{"compound": "LiLa2Ni4Ge3", "space_group": "P4mm", "method": "r²SCAN", "remark": "the magnetic order is undecided", "maximum local magnetic moment [Bohr magnetons]": 0.47, "saturation magnetization [T]": 0.05, "magnitude of the spin polarisation of the Fermi-level density of states [%]": 16, "energy advantage of parallel spin alignment over the best alternative arrangement [meV per magnetic atom]": -1}
{"compound": "A15 V3Ge", "space_group": "Pm-3n", "method": "r²SCAN", "remark": "the magnetic order is undecided", "maximum local magnetic moment [Bohr magnetons]": 0.12, "saturation magnetization [T]": 0.11, "magnitude of the spin polarisation of the Fermi-level density of states [%]": 33, "energy advantage of parallel spin alignment over the best alternative arrangement [meV per magnetic atom]": 1}
{"compound": "Y4NiMn3O12", "space_group": "P-1", "method": "r²SCAN", "maximum local magnetic moment [Bohr magnetons]": 3.27, "saturation magnetization [T]": 0.69, "energy advantage of parallel spin alignment over the best alternative arrangement [meV per magnetic atom]": 6}
{"compound": "Fe3Co7", "space_group": "P4/mmm", "experiment": "Fe3Co7 (Im-3m): saturation magnetisation = 1.933 T (298 K)", "method": "r²SCAN", "maximum local magnetic moment [Bohr magnetons]": 3.06, "saturation magnetization [T]": 2.27, "magnitude of the spin polarisation of the Fermi-level density of states [%]": 51, "energy advantage of parallel spin alignment over the best alternative arrangement [meV per magnetic atom]": 123}
{"compound": "Li2CoIn8", "space_group": "P4/mmm", "method": "r²SCAN", "maximum local magnetic moment [Bohr magnetons]": 0.80, "saturation magnetization [T]": 0.00, "magnitude of the spin polarisation of the Fermi-level density of states [%]": 0.00, "energy advantage of parallel spin alignment over the best alternative arrangement [meV per magnetic atom]": -10}
{"compound": "EuF2", "space_group": "Fm-3m", "method": "r²SCAN", "remark": "the magnetic order is undecided", "maximum local magnetic moment [Bohr magnetons]": 6.78, "saturation magnetization [T]": 1.67, "energy advantage of parallel spin alignment over the best alternative arrangement [meV per magnetic atom]": 1}
{"compound": "VFeCo4Ga2", "space_group": "I4_1/amd", "method": "r²SCAN", "maximum local magnetic moment [Bohr magnetons]": 3.02, "saturation magnetization [T]": 0.88, "magnitude of the spin polarisation of the Fermi-level density of states [%]": 100, "energy advantage of parallel spin alignment over the best alternative arrangement [meV per magnetic atom]": 97}
{"compound": "Li3Ti2V3O10", "space_group": "P1", "method": "r2SCAN+U", "maximum local magnetic moment [Bohr magnetons]": 1.50, "saturation magnetization [T]": 0.00, "energy advantage of parallel spin alignment over the best alternative arrangement [meV per magnetic atom]": -25}
{"compound": "LaFe3(BO3)4", "space_group": "R32", "method": "r2SCAN+U", "maximum local magnetic moment [Bohr magnetons]": 4.03, "saturation magnetization [T]": 0.00, "energy advantage of parallel spin alignment over the best alternative arrangement [meV per magnetic atom]": -18}
{"compound": "Sc6Ni16Ge7", "space_group": "Fm-3m", "method": "r2SCAN+rVV10", "remark": "the magnetic order is undecided", "maximum local magnetic moment [Bohr magnetons]": 0.04, "saturation magnetization [T]": 0.03, "magnitude of the spin polarisation of the Fermi-level density of states [%]": 1, "energy advantage of parallel spin alignment over the best alternative arrangement [meV per magnetic atom]": 2}
{"compound": "Au2TiIn", "space_group": "Fm-3m", "method": "r²SCAN", "maximum local magnetic moment [Bohr magnetons]": 0.55, "saturation magnetization [T]": 0.00, "magnitude of the spin polarisation of the Fermi-level density of states [%]": 0.00, "energy advantage of parallel spin alignment over the best alternative arrangement [meV per magnetic atom]": -8}
{"compound": "Ti6VO12", "space_group": "R-3", "method": "r²SCAN", "maximum local magnetic moment [Bohr magnetons]": 1.71, "saturation magnetization [T]": 0.31, "magnitude of the spin polarisation of the Fermi-level density of states [%]": 100, "energy advantage of parallel spin alignment over the best alternative arrangement [meV per magnetic atom]": 129}
{"compound": "FeVSbO6", "space_group": "P4_2nm", "method": "r2SCANh", "maximum local magnetic moment [Bohr magnetons]": 4.00, "saturation magnetization [T]": 0.00, "energy advantage of parallel spin alignment over the best alternative arrangement [meV per magnetic atom]": -28}
{"compound": "MnFeAl", "space_group": "P63/mmc", "method": "r²SCAN", "maximum local magnetic moment [Bohr magnetons]": 3.48, "saturation magnetization [T]": 1.73, "magnitude of the spin polarisation of the Fermi-level density of states [%]": 41, "energy advantage of parallel spin alignment over the best alternative arrangement [meV per magnetic atom]": 27}
{"compound": "Sr3RuO6", "space_group": "P2_1/c", "method": "r²SCAN", "remark": "the magnetic order is undecided", "maximum local magnetic moment [Bohr magnetons]": 1.09, "saturation magnetization [T]": 0.16, "magnitude of the spin polarisation of the Fermi-level density of states [%]": 100, "energy advantage of parallel spin alignment over the best alternative arrangement [meV per magnetic atom]": 0.0}
{"compound": "TiVCu", "space_group": "P4/nmm", "method": "r²SCAN", "maximum local magnetic moment [Bohr magnetons]": 1.09, "saturation magnetization [T]": 0.00, "magnitude of the spin polarisation of the Fermi-level density of states [%]": 0.00, "energy advantage of parallel spin alignment over the best alternative arrangement [meV per magnetic atom]": -16}
{"compound": "MnV2O5", "space_group": "Cmcm", "method": "r2SCAN+U", "maximum local magnetic moment [Bohr magnetons]": 3.94, "saturation magnetization [T]": 0.00, "energy advantage of parallel spin alignment over the best alternative arrangement [meV per magnetic atom]": -12}
{"compound": "Co5SiB2", "space_group": "I4/mcm", "method": "r²SCAN", "remark": "the magnetic order is undecided", "maximum local magnetic moment [Bohr magnetons]": 1.25, "saturation magnetization [T]": 0.86, "magnitude of the spin polarisation of the Fermi-level density of states [%]": 4, "energy advantage of parallel spin alignment over the best alternative arrangement [meV per magnetic atom]": 1}
{"compound": "CaCoF6", "space_group": "R-3", "method": "r2SCAN+U+rVV10", "remark": "the magnetic order is undecided", "maximum local magnetic moment [Bohr magnetons]": 0.89, "saturation magnetization [T]": 0.12, "energy advantage of parallel spin alignment over the best alternative arrangement [meV per magnetic atom]": 0.0}
{"compound": "Zr3Ga2N", "space_group": "P4_132", "method": "r²SCAN", "remark": "the magnetic order is undecided", "maximum local magnetic moment [Bohr magnetons]": 0.08, "saturation magnetization [T]": 0.07, "magnitude of the spin polarisation of the Fermi-level density of states [%]": 25}
{"compound": "Cu6MnNbSe8", "space_group": "F-43m", "method": "r²SCAN", "maximum local magnetic moment [Bohr magnetons]": 2.91, "saturation magnetization [T]": 0.00, "energy advantage of parallel spin alignment over the best alternative arrangement [meV per magnetic atom]": -29}
{"compound": "CaFeO2", "space_group": "R-3m", "method": "r2SCAN+U", "remark": "the magnetic order is undecided", "maximum local magnetic moment [Bohr magnetons]": 3.54, "saturation magnetization [T]": 0.00, "energy advantage of parallel spin alignment over the best alternative arrangement [meV per magnetic atom]": 0.0}
{"compound": "Mn3Ni9Ga4", "space_group": "Pm-3m", "method": "r²SCAN", "maximum local magnetic moment [Bohr magnetons]": 3.67, "saturation magnetization [T]": 0.94, "magnitude of the spin polarisation of the Fermi-level density of states [%]": 39, "energy advantage of parallel spin alignment over the best alternative arrangement [meV per magnetic atom]": 83}
{"compound": "LaMnSi", "space_group": "P4/nmm", "experiment": "ordered moment = 3.27 μB (powder, for Mn, 1.4 K, neutron diffraction)", "method": "r²SCAN", "maximum local magnetic moment [Bohr magnetons]": 3.64, "energy advantage of parallel spin alignment over the best alternative arrangement [meV per magnetic atom]": -146}